(112̄0)-oriented Nb₃V₄Sn₂ surface (P3̄m1), 9.0 Å thin film
functional: LDA
calculated E_gap: 0.00 eV

(112̄0)-oriented SnGe₈C surface (R3m), 7.9 Å thin film
functional: HSE06
calculated E_gap: 0.18 eV

Ga₂Al₂NP₃ (Cm)
functional: PET-OMAD-S+D3(BJ) (machine-learned potential)
compression modulus: 103 GPa

Zr4FeGa (P4/mcc), (110) surface, 9.1 Å film
functional: HSE06
calculated E_gap: 0.00 eV

W₂S₃Te (P3m1)
functional: HSEsol
calculated largest energy gap near the Fermi level: 0.220 eV
calculated energy gap between occupied and unoccupied states: 0.220 eV

Mg₂Sc₂Ag₃ (R3̄m), W incorporated on the Sc sublattice, 1/8 substitution
functional: HSE06
electronic density of states near the Fermi level (within about 0.4 eV): 0.483 states/eV per atom

In₃GaAl₂As₆ (Cm), neutral Al-on-In antisite defect (site 1 of 3), supercell size: 36 atoms, reference: pure elements
functional: HSE06
remark: doubtful: it includes the strain energy of another functional's geometry
formation enthalpy: -0.58 eV

(100)-oriented CaMnRhP₂ surface (I4̄m2), 3.9 Å thin film
functional: PBEsol
WF: 3.55 eV

LaFePtB₂ (F222)
functional: BEEF-vdW
cell volume per atom: 14.8 Å3/atom

orthorhombic ruthenium diboride
functional: r²SCAN
lattice constant a: 2.873 Å
cell length b: 4.645 Å
lattice parameter c: 4.038 Å
expt.: a = 4.646, b = 2.866, c = 4.046 Å (orthorhombic, powder XRD, on the paper's own axes)

Ba₂Pt₃Zn₆ (P6̄2m)
functional: PET-MAD-S 1.6 (machine-learned potential)
elastic stiffness constant C44: 16.04 GPa
polycrystalline Poisson's ratio ν (Hill average): 0.329
polycrystalline P-wave velocity: 3.105 km/s
S-wave velocity of the polycrystalline material: 1.566 km/s
Θ_D (elastic): 189.0 K

Hf₂FeCu (P4/mmm)
functional: HSE12
electronic density of states near the Fermi level (within about 0.2 eV): 0.504 states/eV per atom
spin polarisation of the electronic states near the Fermi level: -20.72 %
largest single-site spin moment (m_max): 2.081 μ_B

LaPdGaN (P4/nmm), neutral Ga vacancy, 32 atoms/cell
functional: r²SCAN
electronic density of states near the Fermi level (within about 0.4 eV): 0.302 states/eV per atom

Ta₄Ir₄Al₇Pb (C2/m), well-separated dopants
functional: r²SCAN
minimum Pb–Pb separation: 4.577 Å

BaCaSn (Pnma)
functional: r²SCAN
formation energy from the elements: -0.83 eV per atom

Sr2Ca6IrPd (Fm-3m), neutral N interstitial, 40-atom cell, from the pure elements
functional: PBEsol
formation enthalpy: -1.66 eV

KBi2SbO6 (R3), P substituting for Sb, 1 in 4
functional: HSE06
remark: doubtful: the cells may differ in a second way, such as a distortion that only some of them made, so their differences needn't come from the stated change
lattice constant a: 5.903 Å
lattice parameter c: 15.77 Å
atomic volume change ΔΩ/Ω_0: 0.371 %

(100)-oriented CaMgSb surface (I4/mmm), 4.4 Å thin film
functional: HISS
calculated smallest valence-to-conduction band gap at the same k-point: 0.638 eV

(100)-oriented Ta₂Pd surface (Fmmm), 12.7 Å thin film
functional: HSE12
electronic density of states near the Fermi level (within about 0.2 eV): 0.520 states/eV per atom

Mg₂Si (dimagnesium silicide) (Pnma), Pb incorporated on the Mg sublattice (12-fold site), 1/16 substitution
functional: OFR2
electronic density of states near the Fermi level (within about 0.4 eV): 0.230 states/eV per atom

W₂Ag₂CuAl₃ (P4mm), Zr incorporated on the W sublattice (next to 4 Ag, 4 Al and 4 Cu), 1/8 substitution
functional: optB86b-vdW
electronic density of states near the Fermi level (within about 0.4 eV): 0.624 states/eV per atom

zircon-type yttrium vanadate, Pt incorporated on the vanadium sublattice, 25% Pt doping
functional: HSE06
calculated largest energy gap near the Fermi level: 1.860 eV
calculated energy gap between occupied and unoccupied states: 1.860 eV
cell spin magnetic moment: 1 μ_B
largest single-site spin moment (m_max): 0.453 μ_B
expt.: undoped YVO4 (I41/amd): optical gap 4.0 eV (approximate absorption edge)

YCuO3 (Pbcm), (010) surface, 12.1 Å film
functional: HSE06
mean nearest-neighbour (NN) spacing: 1.901 Å
slab thickness d between the centres of the outermost atoms: 10.31 Å
shortest nearest-neighbor distance: 1.786 Å

(100)-oriented Sc₂Pd₂Sn surface (P4/mbm), 15.0 Å thin film
functional: HSE06
electronic density of states near the Fermi level (within about 0.2 eV): 0.375 states/eV per atom

Ca2PtAu (Amm2), Pd substituting for Pt, 1 in 6
functional: PBEsol
substitution energy: 0.34 eV

Ca8Mg2Rh (C2/m)
functional: PET-MAD-S 1.6 (machine-learned potential)
remark: without LO-TO splitting
highest optical phonon frequency at Γ: 204 cm^-1

(001)-oriented Ti₂TaW₂Mo₄ surface (C2/m), 20.1 Å thin film
functional: r²SCAN
surface formation energy: 2.68 J/m²

(100)-oriented RbNa₄I₅ surface (C2/m), 13.4 Å thin film
functional: HISS+SOC
CBM depth below vacuum: 2.31 eV

PbSnSe2 (R-3m), (11-20) surface, 4.3 Å film
functional: HSE06
calculated smallest valence-to-conduction band gap at the same k-point: 1.896 eV

MgPdAu6 (Fmmm)
functional: HSE06
calculated E_gap: 0.00 eV

KNaHg₂Br₆ (R3̄), neutral Na vacancy, supercell size: 40 atoms, reference: pure elements
functional: SevenNet-0 (machine-learned potential)
formation enthalpy: 3.28 eV

Cs₂Se (dicesium selenide) (Fdd2)
functional: r²SCAN
cell volume per atom: 48.2 Å3/atom